Simulation summary

Crystal, Space group, Case, Method, Remark, Result, observed
CeMn2Ge4O12, P4/nbm, -, DFT-r2SCAN, -, volume 12.5 Å³/atom, -
Al5O6(BO3), Cmc21, -, DFT-r2SCAN, -, hole self-trapping energy 1.17 eV; depth of the self-trapped hole's level 2.64 eV, -
MgIn2GeN4, I-42m, -, DFT-HSE06, -, net moment 0.00 μB/atom, -
Mg7Al22O40, Cm, -, "r²SCAN+U, scaled to measurement", -, energy of Mn²⁺'s emission from r2SCAN+U 2.37 eV, -
MoNiP2, P6_3/mmc, nitrogen in an interstitial position (N_i), DFT-r2SCAN, -, binding energy of one added N atom -2.72 eV; volume that one added N atom takes up 11.1 Å³; change of the cell's net moment with one N atom added 0.00 μB, -
ordered BaSr0.125Ca0.875MoF7, P1, -, r²SCAN+U, -, energy of formation -3.65 eV/atom, -
Al7RuW12O48, P1, -, DFT-r2SCAN, the magnetic order is undecided, largest atomic moment 0.60 μB; magnetisation 0.01 T; lead of parallel spins over the best other order 0.0 meV per magnetic atom, -
HgSO4, Pmn2_1, -, DFT-HSE06, -, calculated least direct gap 3.71 eV; calculated band gap with spin-orbit coupling 3.18 eV; density 6.24 g/cm³; energy above competing phases -45 meV/atom, "band gap 4.13 eV (298 K, UV-Vis-NIR transmittance), density 6.47 g/cm³ (rhombic, 293 K)"
NiAsO3(0001), P-31m, -, r²SCAN+U, -, surface energy 0.71 J/m2, -
RbCeTe2, R-3m, -, r²SCAN+rVV10, -, density 5.02 g/cm³; energy above competing phases -128 meV/atom; cohesive energy 4.21 eV/atom, -
YRu2SiC(112), Cmcm, -, DFT-r2SCAN, -, work function 4.12 eV, -
AgCr3O8, C2/m, -, DFT-r2SCAN, -, energy of formation -1.75 eV/atom, -
Ba2Ti3O8, C2/m, -, DD-r²SCANH with spin-orbit coupling, -, calculated band gap 5.11 eV, -
ThAuAl2, Cmcm, (100) surface, DFT-r2SCAN, -, surface energy 1.26 J/m2, -
MnAs2O6(10-12), P-31m, -, r²SCAN+U, -, ionization energy 6.33 eV, -
Hf2NiAl3, P6_3/mmc, -, DFT-r2SCAN, -, bulk modulus 134 GPa, -
SrNi2Si2N(101), I4/mmm, -, DFT-r2SCAN, "on (101), O next to Sr, H to Ni", barrier to splitting adsorbed H2O in r2SCAN 0.56 eV; transition-state energy for splitting H2O in r2SCAN -0.398 eV, -
ordered In0.5Al0.5O, R-3m, -, DFT-r2SCAN, -, volume 11.7 Å³/atom, -
In6MoO12(0001), R-3, -, DFT-r2SCAN, -, ionization energy 7.13 eV, -
W3Be2B2(001), Immm, -, the study of adsorption in HSE06 (starting from r²SCAN's structures), on one of two sides that nearly tie, adsorption energy of H by HSE06 -0.582 eV, -
TiP, P63/mmc, -, DFT-r2SCAN, -, density 4.23 g/cm³; energy above competing phases -177 meV/atom; cohesive energy 5.35 eV/atom; states at Fermi level 0.39 per eV per atom, density 4.269 g/cm³ (X-ray)
BaTa6O16, Amm2, La on Ba's site, a hydrogen-like model (on r²SCAN's band mass), a hydrogen-like estimate, "defect's donor level, below the conduction-band bottom 0.00 eV; defect's deepest level, from the nearer band edge 0.00 eV", -
SrSeO4(011), P2_1/c, -, DFT-r2SCAN, -, ionization energy 7.60 eV, -
SrCu2Ga2, I4/mmm, -, DFT-r2SCAN, -, density 6.20 g/cm³; cohesive energy 3.37 eV/atom; states at Fermi level 0.507 per eV per atom, -
HfTaGe, Pnma, -, DFT-r2SCAN, -, calculated band gap 0.00 eV, -
tetragonal Mn2Sb, P4/nmm, -, DFT-r2SCAN, the magnetic order is undecided, net moment 0.29 μB/atom, "saturation moment per atom 0.624 μB (Cu2Sb (C38) type, extrapolated to 0 K, magnetization)"
Mn3ReO6, Pc, -, DFT-r2SCAN, -, energy of formation -1.85 eV/atom, -
ordered Cd0.6Zn0.4Te0.2Se0.8(110), Imm2, -, r²SCAN+rVV10, -, surface energy 0.58 J/m2, -
Sr3Ga2O6, P1, -, DFT-HSE06, -, calculated least direct gap 4.51 eV; calculated band gap with spin-orbit coupling 4.50 eV, -
Cu15Mg8GeO32, P1, -, r²SCAN+U, -, density 4.63 g/cm³; energy above competing phases 112 meV/atom, -
Nb6RuPd, Pm-3, -, DFT-r2SCAN, -, volume 17.2 Å³/atom, -
ordered Hf0.25Zr0.75O2(111), P1, -, DFT-r2SCAN, -, surface energy 1.37 J/m2, -